First-principles data

Crystal & Symmetry & System & Method & Remark & Result & measured \\
\hline
Hf$_{2}$YZr & Pmm2 & neutral Hf$_\text{Zr}$ defect, 32-atom supercell & r2SCAN & - & electronic density of states near the Fermi level (within about 0.4 eV) 0.880 states/eV per atom & - \\
Ga$_{2}$Li$_{3}$ & R$\bar{3}$m & (0001) face, 18.4 Å slab & r2SCAN & - & film thickness (nucleus to nucleus) 17.04 angstrom & - \\
InSe$_{2}$Ta & P$\bar{6}$m2 & - & PBEsol & - & volume per atom 23.0 Å^3/atom & - \\
Al$_{2}$GaInN$_{12}$Sc$_{8}$ & P$\bar{1}$ & neutral Vac$_\text{Sc}$ defect (site 1 of 4), 24-atom supercell & r2SCAN+D3(BJ) & doubtful: the moment doesn't fit the electron count, so bands are partly filled on this k-mesh & total spin magnetic moment of the cell 2.763 Bohr magnetons; largest atomic spin magnetic moment 0.524 Bohr magnetons & - \\
ordered In$_{0.5}$Al$_{0.5}$MnGe & P4mm & Si$_\text{Ge}$ defect (next to 1 Al, 4 In and 4 Mn), with 12.5% silicon & PBE & - & cell length a 3.991 angstrom; unit cell dimension c 6.096 angstrom; mean dopant-site bond length (CN = 9) 2.670 angstrom; change in cell volume per atom -1.147 % & - \\
corundum-type Ga$_{2}$O$_{3}$ & - & - & LDA & doubtful: it includes the strain energy of another functional's geometry & formation energy -2.21 eV per atom & Ga2O3 (C2/m): formation enthalpy = -1089 kJ/mol (298.15 K) \\
Br$_{3}$Cl$_{3}$Cs$_{2}$PbSn & Cmmm & - & PBEsol & - & theoretical density 4.221 g/cm3; nearest-neighbor distance averaged over all atoms 3.046 angstrom; cell length a 11.09 angstrom; lattice parameter b 11.66 angstrom; unit cell dimension c 5.709 angstrom; mean separation ⟨d⟩ between bromine and its 2 closest neighbors 2.895 angstrom & - \\
L10-ordered GaMn & - & (110) face, 15.1 Å slab & LDA & doubtful: it includes the strain energy of another functional's geometry & surface formation energy 1.81 J/m^2 & - \\
PdPtGeSi & Pmn21 & (100) surface, 5.4 Å film & PBEsol & - & electronic density of states near the Fermi level (within about 0.2 eV) 0.451 states/eV per atom & - \\
bismuth iridium niobium sulfide (BiIr2NbS8) & Pmn21, #31 & two-dimensional crystal, 1-layer-thick film & LDA & doubtful & ionization potential (IP) 5.98 eV & - \\
AlCInO & P3m1 & (11$\bar{2}$0) face, 6.8 Å slab & PBEsol & doubtful & electronic density of states near the Fermi level (within about 0.2 eV) 0.129 states/eV per atom & - \\
AsCuSiZr & P4/nmm & - & PET-OMat-S (machine-learned potential) & - & formation energy -0.61 eV per atom & - \\
H2P2ZrO6 & P-3m1 & sheet, 1 layer & PBE+D3(BJ) & - & ionization potential (IP) 6.53 eV & - \\
CN$_{2}$NbTi$_{2}$ & Immm & (001) face, 13.7 Å slab & PBEsol & - & electronic density of states near the Fermi level (within about 0.2 eV) 0.425 states/eV per atom & - \\
tungsten rhenium sulfide (WReS4) & C2/m, #12 & two-dimensional crystal, thickness of 2 layers & rev-vdW-DF2 & - & electronic density of states near the Fermi level (within about 0.2 eV) 0.456 states/eV per atom & - \\
ordered W$_{0.5}$Mo$_{0.5}$Se$_{1.5}$Te$_{0.5}$ & P3m1 & Nb$_\text{Mo}$ defect (next to 6 Se), 1/6 substitution & PBE0 & doubtful & total spin magnetic moment of the cell 0.500 Bohr magnetons; largest atomic spin magnetic moment 0.185 Bohr magnetons & - \\
L10 NiFe & P4/mmm & (101) surface, 10.1 Å film & r2SCAN & doubtful: it includes the strain energy of another functional's geometry & surface formation energy 2.36 J/m^2 & - \\
ordered AlP$_{0.2}$As$_{0.6}$Sb$_{0.2}$ & P1 & neutral Vac$_\text{Al}$ defect (next to 1 As, 2 P and 1 Sb), pure-element reservoirs, 30-atom supercell & rev-vdW-DF2 & doubtful: it includes the strain energy of another functional's geometry & formation energy E$_{f}$ 3.46 eV & - \\
PbGeSe2 & Pmn21 & - & LDA & - & volume per atom 24.8 Å^3/atom & - \\
ordered Sc$_{0.75}$In$_{0.25}$N & R$\bar{3}$m & neutral Vac$_\text{Sc}$ defect (site 1 of 2), pure-element reservoirs, 32-atom supercell & PBEsol & - & formation energy E$_{f}$ 9.79 eV & - \\
BSb & - & (110) surface slab, thickness of about 8 Å, with substitution of the outermost Sb by N & HSE06 & doubtful: the step to a band edge, which was taken from another method's bands, may not hold here & vacuum work function 5.52 eV & - \\
GaInNSb & P3m1 & (11$\bar{2}$0) face, 3.9 Å slab & PBE & - & EA 3.24 eV & - \\
FeB4 & - & (010) film, about 8 Å thick, with Ga for the outermost B & PBE & - & total magnetic moment per atom 0.09 μ_B/atom & - \\
ordered Cs$_{0.25}$K$_{0.75}$AgO & Imm2 & - & PBEsol & - & volume per atom 22.9 Å^3/atom & - \\
CdHgTe$_{3}$Zn & Imm2 & - & r2SCAN & - & cell length a 4.522 angstrom; lattice parameter b 4.530 angstrom; unit cell dimension c 19.34 angstrom; theoretical density 6.383 g/cm3; nearest-neighbor distance averaged over all atoms 2.752 angstrom; shortest interatomic distance 2.678 angstrom & - \\
SnGe2Si3C6 & P-62m & - & HSE06 & - & calculated energy band gap 1.93 eV & - \\
NaSbSeTe & R3m & - & PBEsol & - & formation energy -0.54 eV per atom & - \\
InTiF4 & P-43m & - & SevenNet-0 (machine-learned potential) & - & formation energy -2.65 eV per atom & - \\
Ge$_{2}$N$_{4}$Si & Imma & - & PBE & - & formation energy -0.27 eV per atom & - \\
Si$_{4}$TaW & - & (010) surface slab, thickness ≈ 8 Å, indexed as {001} in the underlying tetragonal cell & r2SCAN & doubtful & electronic density of states near the Fermi level (within about 0.2 eV) 0.328 states/eV per atom & - \\
tetragonal perovskite AgCsF$_{3}$ & - & Cl$_\text{F}$ defect (6-fold site), with 16.7% chlorine & PBE+D3 & - & electronic density of states near the Fermi level (within about 0.4 eV) 0.180 states/eV per atom & - \\
alpha-SeSn & - & two-dimensional crystal, 1 ML & HSE06@PBE & - & calculated energy band gap 1.46 eV & SeSn (alpha phase monolayer, staggered black-phosphorus type, Pnma): band gap = 2.12 eV (monolayer, film, 4.2 K, scanning tunneling spectroscopy) \\